- SnSi2Ge2 (Cm), at 1.5 GPa: r²SCAN volume per atom 23.3 Å³/atom
- ordered Sn$_{0.25}$Si$_{0.25}$Ge$_{0.5}$ (No. 25), -0.8% uniaxial strain along [100]: TPSS volume per atom 25.6 Å³/atom
- Ag$_6$In (No. 12): PBEsol volume per atom 17.3 Å³/atom
- La$_3$YO (No. 221), at 0.5 GPa: r²SCAN volume per atom 27.8 Å³/atom
- K3H3BrCl2I3 (P1): LDA volume per atom 32.8 Å³/atom
- SrRu$_2$S$_4$O$_2$ (No. 5), +1% biaxial strain in the (001) plane: r2SCAN+SOC volume per atom 19.1 Å³/atom
- scandium oxybromide (ScOBr) (No. 74): rVV10 volume per atom 21.0 Å³/atom [experiment: ScOBr (Pmmn): volume = 20.36 Å³/atom (293 K, diffraction)]
- ordered Sn$_{0.75}$Ge$_{0.25}$ (No. 225): r²SCAN volume per atom 24.8 Å³/atom
- HgGeF$_6$ (No. 148): PBEsol+D3 volume per atom 12.8 Å³/atom
- cassiterite (tin dioxide), -1.2% biaxial strain in the (100) plane: r2SCAN-L volume per atom 12.1 Å³/atom [experiment: unstrained SnO2 (P42/mnm): volume = 11.92 Å³/atom (diffraction)]
- ordered Cd$_{0.5}$Zn$_{0.5}$Se$_{0.25}$Te$_{0.75}$ (No. 156): Stillinger-Weber (force field) volume per atom 29.5 Å³/atom
- MgLa$_2$TiO$_6$ (No. 12): MACE-MPA-0 (machine-learned potential) volume per atom 12.4 Å³/atom [experiment: MgLa2TiO6 (P21/c): volume = 12.10 Å³/atom (diffraction)]
- ordered InP$_{0.5}$As$_{0.5}$ (No. 160): PBEsol volume per atom 26.8 Å³/atom
- PbSn$_2$Se$_2$Te (No. 156): rev-vdW-DF2 volume per atom 30.8 Å³/atom
- Ta$_2$WTi (No. 216): PET-OMAD-S (machine-learned potential) volume per atom 16.6 Å³/atom
- 2H-vanadium ditelluride (No. 194): r2SCAN+rVV10 volume per atom 25.9 Å³/atom [experiment: VTe2 (C2/m): volume = 24.47 Å³/atom (diffraction)]
- GaScInN$_3$ (No. 10): PBEsol volume per atom 11.1 Å³/atom
- Zr$_4$AlC$_2$Sb (No. 187): HSE06 volume per atom 17.5 Å³/atom
- Ti6SiAs (Pm-3): BLYP volume per atom 16.3 Å³/atom
- Pb$_2$CdSe$_2$Te (No. 156): LDA volume per atom 26.9 Å³/atom
- ZrAgZnIn (No. 99): HISS volume per atom 18.9 Å³/atom
- VMo$_2$ (No. 139): LDA volume per atom 14.1 Å³/atom
- HgCd3S2Te2 (P3m1): HSE06 volume per atom 30.3 Å³/atom
- Cu$_2$CdSiSTe$_2$Se (No. 8): PBEsol volume per atom 23.6 Å³/atom
- Hf2Nb3N4 (P-3m1): OFR2 volume per atom 12.0 Å³/atom
- Sr3NF3 (P21/m): HSE06 volume per atom 18.7 Å³/atom
- ordered Rb$_{0.5}$K$_{0.5}$TlAg$_2$Te$_2$ (No. 12): HISS volume per atom 32.1 Å³/atom
- ordered Cd$_{0.5}$Zn$_{0.25}$Hg$_{0.25}$Te (No. 6): HSE06 volume per atom 33.7 Å³/atom
- indium arsenate (InAsO$_4$) (No. 88): MACE-MPA-0 (machine-learned potential) volume per atom 11.4 Å³/atom
- yttrium dialuminide (YAl$_2$) (No. 191): HSE06 volume per atom 20.9 Å³/atom
- CaSn$_3$Se$_4$ (No. 65): CAM-B3LYP volume per atom 28.2 Å³/atom
- ScZnAsO (R-3m): PBEsol volume per atom 15.3 Å³/atom